{"formula": "orthorhombic FePt2Ni", "sg": "Cmmm", "xc": "GGA-PBE", "magnetic moment [Bohr magnetons per atom]": 0.00}
{"formula": "In2GaAs3", "sg": "P3m1", "case": "on the lattice of In2GaP3", "xc": "GGA-PBE", "remark": "doubtful: the gap is so narrow that the bands may be crossed or inverted", "calculated minimum direct energy gap [eV]": 0.028}
{"formula": "ZrPtS4", "sg": "P2/m", "case": "-4.5% biaxial strain in the (100) plane, other dimensions held", "xc": "PBE0@PBE", "calculated band-gap energy [eV]": 1.32}
{"formula": "tetragonal PbAl2HfO6", "sg": "P4/mmm", "xc": "GGA-PBEsol", "remark": "doubtful: it includes the strain energy of another functional's geometry", "E_f [eV atom⁻¹]": -2.63}
{"formula": "orthorhombic IrPdGeSi", "sg": "Pmn2_1", "xc": "PET-OMat-S (machine-learned potential)", "lowest optical-branch frequency at the BZ center (negative for an imaginary mode) [1/cm]": 84.19}
{"formula": "Na", "sg": "Im-3m", "xc": "AM05", "stiffness matrix element C44 [GPa]": 6.98, "VRH Poisson's ratio": 0.296, "lab value": "C44 4.19 GPa (single crystal, 299 K, adiabatic), Poisson's ratio 0.361 (Voigt-Reuss-Hill average of measured elastic constants)"}
{"formula": "cubic CuAlCr4S8", "sg": "F-43m", "case": "P = 12 GPa", "xc": "GGA-PBE", "magnetic moment [Bohr magnetons per atom]": 0.85}
{"formula": "hexagonal InScBiI", "sg": "P-6m2", "xc": "rev-vdW-DF2", "E_f [eV atom⁻¹]": -0.52}
{"formula": "rhombohedral GaBAsSb", "sg": "R3m", "xc": "LDA", "unit-cell parameter a [angstrom]": 3.269, "unit cell dimension c [angstrom]": 24.78, "density [g/cc]": 6.023, "mean nearest-neighbor separation [angstrom]": 2.233}
{"formula": "Cd8S5Se3", "sg": "P3m1", "xc": "vdW-DF-cx", "remark": "doubtful: it includes the strain energy of another functional's geometry", "E_f [eV atom⁻¹]": -0.65}
{"formula": "Pt2NiCu3", "sg": "Cm", "xc": "EAM (force field)", "lowest optical-branch frequency at the BZ center (negative for an imaginary mode) [1/cm]": 53.33}
{"formula": "ZrN", "sg": "P63/mmc", "case": "-0.5% biaxial strain in the (11-20) plane", "xc": "SCAN", "density of states within about 0.2 eV of the Fermi energy [states/eV per atom]": 0.257, "elastic strain energy [meV/atom]": 1.187, "average in-plane stress (tensile positive) [GPa]": -2.920}